* rock-salt PbS (space group Fm-3m, cubic), (001) surface plane, 11.7 Å thick film: HSE06 calculated band gap 1.6 eV; vs expt.: bulk PbS (Fm-3m): band gap 0.41 eV (direct)
* PdNiSi2 (space group Pmm2, orthorhombic), (110) surface plane, 4.6 Å thick film: PBEsol surface energy 1.1 J/m2
* TaNb2P3 (space group Cm, monoclinic), neutral niobium monovacancy (V_Nb) (site 4 of 4), supercell size: 36 atoms, reference: pure elements: WC (remark: doubtful: it includes the strain energy of another functional's geometry) defect formation energy 4.6 eV
* Sb2SeS2, sheet: PBE energy of mixing from Sb2Se3 and Sb2S3 as such sheets 17.76 meV/atom
* MgZn4S5 (space group R3m), (11-20) surface, 5.7 Å film: LDA surface energy 0.7 J/m2
* ZrGa2-type TiAl2: PBE density of states within about 0.4 eV of the Fermi level 0.497 states/eV per atom
* ScAlO3 (space group C2/m, monoclinic): PBEsol calculated band gap 4.1 eV
* Bi2O2Se (space group I4/mmm, tetragonal), (100) surface plane, 5.8 Å thick film: PBE+D3(BJ) work function 4.2 eV
* Ga3SbAs2 (space group P3m1, trigonal), (11-20) surface plane, 8.4 Å thick film: PBE+D3(BJ) calculated band gap 0.9 eV
* In3GaTe4 (space group Cmcm): PET-MAD-S 1.6 (machine-learned potential) energy of formation -0.4 eV/atom
* ZrTi2PdSi4 (space group Pm, monoclinic), substitutional gold on the palladium site (Au_Pd), 1/4 substitution: r²SCAN density of states within about 0.4 eV of the Fermi level 0.564 states/eV per atom
* NbW2MoSe8 (space group Pmm2, orthorhombic), neutral tungsten monovacancy (V_W) (site 2 of 2), supercell size: 24 atoms, reference: pure elements: PBE+D3(BJ) defect formation energy 4.8 eV
* Mo3Al2C (space group P4132, cubic), neutral molybdenum monovacancy (V_Mo), 24-atom supercell: LDA density of states within about 0.4 eV of the Fermi level 0.552 states/eV per atom
* Mg2AsI (space group P3m1, trigonal), (11-20) surface plane, 8.2 Å thick film: PBE calculated band gap 1.2 eV
* ordered Sn0.25Si0.75 (space group P-6m2, hexagonal), substitutional antimony on the silicon site (Sb_Si) (next to 4 Si), 1/24 substitution: PBEsol density of states within about 0.4 eV of the Fermi level 0.141 states/eV per atom
* MgPt2In3 (space group R3m, rhombohedral), neutral boron interstitial (B_i), 24-atom supercell: PBE largest shift of a host atom 0.639 Å
* monoclinic CuF2 (space group P21/c): PBEsol volume 11 Å³/atom; vs expt.: volume 11.45 Å³/atom (diffraction)
* Sb2STe2, atomically thin sheet: rSCAN calculated band gap 0.9 eV
* Mo3CrN4 (space group P-3m1, trigonal), substitutional indium on the chromium site (In_Cr), 1/4 substitution: PBEsol density of states within about 0.4 eV of the Fermi level 0.482 states/eV per atom
* ordered GeSn1.5Si0.5N4 (space group C2, monoclinic): SevenNet-l3i5 (machine-learned potential) volume 13 Å³/atom
* MnNbAs2 (space group P-3m1, trigonal): PBE density of states within about 0.2 eV of the Fermi level 0.756 states/eV per atom, mean Fermi velocity 3.176 10⁵ m/s, spin polarisation near the Fermi level -25.40 %, largest spin moment on one atom 2.763 μB
* Pb3S2Se (space group I4/mmm, tetragonal): PBEsol volume 27 Å³/atom
* TiNi5 (space group F-43m, cubic), neutral nickel-on-titanium antisite defect (Ni_Ti), 24-atom host supercell, Ni-rich regime: WC (remark: doubtful: it includes the strain energy of another functional's geometry) defect formation energy 1.6 eV
* ordered InSe0.5S0.5 (space group P63mc, hexagonal), atomically thin sheet, thickness of 3 layers: PW91 (remark: doubtful) electron affinity 4.7 eV
* MnP-type PdSn, (100) surface plane, 12.2 Å thick film: rev-vdW-DF2 (remark: doubtful: it includes the strain energy of another functional's geometry) surface energy 1.3 J/m2
* MoSSe (space group P-3m1): PBE+D3(BJ) energy of formation -0.8 eV/atom
* In4Sb3As (space group R3m): PBE lattice constant a 18.47 Å, lattice constant c 11.30 Å
* In2GaSb3 (space group P3m1), neutral Li interstitial, 24-atom cell: optB88-vdW density of states within about 0.4 eV of the Fermi level 0.126 states/eV per atom
* w-BN (space group P63mc), (11-20) surface, 6.4 Å film: PBE electron affinity 2.9 eV; vs expt.: BN (cubic, F-43m): electron affinity -0.3 eV
* ZrSi4GeN8 (space group I-4): HSE06@PBE calculated band gap 3.6 eV
* MnWO4 (space group P2/c), (001) surface, 7.5 Å film: PBEsol mean distance to the nearest neighbour 1.860 Å, distance between the film's outermost nuclei 6.816 Å, shortest distance between two atoms 1.778 Å
* Cs, film with its surfaces parallel to the (110) planes, about 8 Å thick, with cadmium in place of the outermost cesium: PBEsol work function 3.0 eV